Task: estimate the rev-vdW-DF2 result for Li3IrPd4Cd4In4 (Fm-3m).
Answer: volume 17 Å³ per atom

Q: What does DFT (r2SCAN) give for the (101) surface of Sc-Ag-Hg compound ScAg3Hg2 (P2_1/m)?
A: The surface energy is 0.9 J/m².

Q: What does r2SCAN+U give for Li4Mg2Mn2Sc3AlO12 (C2)?
A: The largest atomic moment is 4.22 μB, the magnetisation is 0.00 T and the lead of parallel spins over the best other order is -2 meV per magnetic atom.

Task: estimate the DFT (r2SCAN) result for the Ca-Pd-Bi compound Ca3Pd15Bi2 (P-6m2).
Answer: formation energy -0.4 eV per atom

Task: estimate the DFT (r2SCAN) result for the (2-1-12) surface of rhodium titanium selenide (RhTi3Se6) (P-31m).
Answer: adsorption energy of whole H2 in r2SCAN -0.44 eV

Task: estimate the DFT (r2SCAN) result for HgCd3Nb4O14 (C2).
Answer: density 6.61 g/cm³, energy above competing phases 17 meV/atom and cohesive energy 5.42 eV/atom

Q: What does DFT (r2SCAN) give for Zr2MoCN (Pmma)?
A: The density is 7.59 g/cm³, the energy above competing phases is 19 meV/atom, the cohesive energy is 7.09 eV/atom and the states at Fermi level is 0.34 per eV per atom.

Task: estimate the DFT (r2SCAN) result for strontium tellurite (P2_1/c).
Answer: electronic permittivity by r2SCAN 3.45

Q: What does RPBE give for ErNiSn (P63mc) (compare: structure) (remark: 4f levels left out)?
A: The volume in RPBE is 21.08 Å³ per atom and the formation energy in RPBE is -0.589 eV per atom.
Experiment gives ErNiSn (Pnma) a volume of 19.88 Å³/atom (diffraction).

Q: What does DFT (r2SCAN) give for Ba3O(O2)2 (I4mm)?
A: The volume is 18 Å³ per atom.

Task: estimate the r2SCAN+U result for aluminum vanadium oxide (Al3VO6) (P-1).
Answer: formation energy -3.2 eV per atom

Q: What does DFT (r2SCAN) give for aluminum chromium titanium oxide (Al3Cr4TiO12) (R-3)?
A: The bulk modulus is 235 GPa.